Within PBE, AlGaIn2Te6 (space group P1) is found to have a CBM effective mass of 0.17 m₀.

Within r²SCAN+D4, Sb$_2$O$_3$ (antimony trioxide) (space group Fd$\bar{3}$m) (-0.5% (001) biaxial strain) is found to have a CBM effective mass of 0.56 m₀.

CuLiNa$_6$S$_4$ (space group C2/m) was studied in revPBE, where its CBM effective mass equals 0.37 m₀.

Within PBE, CuAu-ordered InGaP2 (space group P-4m2) is found to have a CBM effective mass of 0.07 m₀. When InGaP2 (alloy, F-43m) is measured, the electron mass is 0.092 m_e (film, optically detected cyclotron resonance).